Formula & Space group & Case & Functional & Remark & Volume [Å³/atom] & experiment \\
\hline
chalcostibite CuSbS₂ & - & - & r2SCAN+D3(BJ) & - & 20 & volume = 20.70 Å³/atom (diffraction) \\
ordered Cs₀.₂₅K₀.₂₅Li₀.₅Cl & Cmmm & - & DFT (r2SCAN) & - & 30 & - \\
NiAs-type AlAs & - & +1% axial strain in the [0001] direction & BEEF-vdW & - & 19 & unstrained AlAs (F-43m): volume = 22.67 Å³/atom (diffraction) \\
Al₃PAs₂ & Imm2 & at p = 8 GPa & GFN1-xTB (tight binding) & - & 20 & - \\
GaAl3P2Bi2 & R3m & +0.75% biaxial strain in the (0001) plane & r2SCAN+SOC & - & 26 & - \\
Zr₃NbZn₂ & P4/mmm & - & DFT-PBEsol & - & 19 & - \\
Sb₄AlP₄As & I4̄m2 & - & SCAN+rVV10 & - & 26 & - \\
CF₅NS₂ & P1̄ & at p = 3 GPa & rVV10 & - & 13 & CF5NS2 (P-1) at ambient pressure: volume = 15.72 Å³/atom (diffraction) \\
W2Co3Al & Cmmm & -3.6% biaxial strain in the (001) plane & EAM (force field) & doubtful: it relaxed to a cell whose proportions differ from the given one's by over 8% & 13 & - \\
PtAu & P6₃/mmc & - & hybrid DFT (HSE06) & - & 16 & - \\
Sr2Cd3O5 & Cmmm & - & BEEF-vdW & - & 17 & - \\
Ba₂NF & R3̄m & at p = 6 GPa & PET-OMAD-S (machine-learned potential) & - & 20 & - \\
In₂Ti₂O₇ & C2/m & -1% (001) biaxial strain & DFT (r2SCAN) & - & 14 & - \\
LaHf2Cd3In6 & C2/m & - & DFT-PBEsol & - & 22 & - \\
VNb2 & P-3m1 & - & DFT (r2SCAN) & - & 16 & - \\
TaIrRhNi & Pmmm & - & DFT-PBEsol & - & 14 & - \\